We ran PBE on LaAg (Pm-3m) (on the lattice of LaHg) and found that its K_0 is 37 GPa. When unstrained LaAg (Pm-3m) is measured, the bulk modulus is 48.9 GPa (270 K, from measured elastic constants).
When AuInTe2 (I4/mcm, No. 140) is calculated with PET-MAD-S 1.6 (machine-learned potential) (remark: doubtful: it relaxed to a cell whose proportions differ from the given one's by over 8%), the enthalpy of formation is 0.1 eV atom⁻¹.
We ran vdW-DF-cx on TaRuCuCo (Pmmm, No. 47) (7.5 GPa) and found that its calculated bandgap is 0.0 eV.
We ran GW (G0W0@PBE) on galena (PbS) (Fm-3m) and found that its calculated minimum direct band gap is 0.599 eV. Experimentally, it has a smallest direct gap of 0.41 eV (rocksalt, 300 K, direct).
We ran MEAM (force field) on PtCu3 (C2/m) (-2.25% biaxial strain in the (100) plane) and found that its E(ε) − E(0) is 12.26 meV/atom and its mean in-plane stress σ_∥ (positive = tensile) is -7.292 GPa.
When W3Mo2 (Fmmm) (+2% biaxial strain in the (001) plane, other dimensions held) is calculated with PBEsol, the electronic density of states near the Fermi level (within about 0.2 eV) is 0.525 states/eV per atom, the E(ε) − E(0) is 25.66 meV/atom and the mean in-plane stress σ_∥ (positive = tensile) is 12.85 GPa.
We ran GFN1-xTB (tight binding) on InGa4P3As2 (R3m, No. 160) (biaxially strained by +2% in the (10-10) plane) and found that its mean atomic volume is 24 Å3/atom.
We ran HSE06@PBE on α-magnesium sulphate (+1.8% [010]/[100] shear strain) and found that its calculated minimum direct band gap is 7.524 eV.
We ran MACE-MPA-0+D3(BJ) (machine-learned potential) on Ga2TeSe (P-3m1, No. 164) and found that its enthalpy of formation is -0.4 eV atom⁻¹.
When PbHgTe2 (R3m, No. 160) is calculated with PBE+D3, the mean atomic volume is 39 Å3/atom.
We ran PBE+D3(BJ) on Sn2GeSiO8 (Pm, No. 6) (biaxially strained by +1% in the (001) plane) and found that its average electron effective mass is 0.19 m_0.
When BaY2MnO5 (Immm) (-1.6% uniaxial strain along [100]) is calculated with PET-OMat-S (machine-learned potential), the E(ε) − E(0) is 2.253 meV/atom and the uniaxial tensile stress (negative in compression) is -3.063 GPa.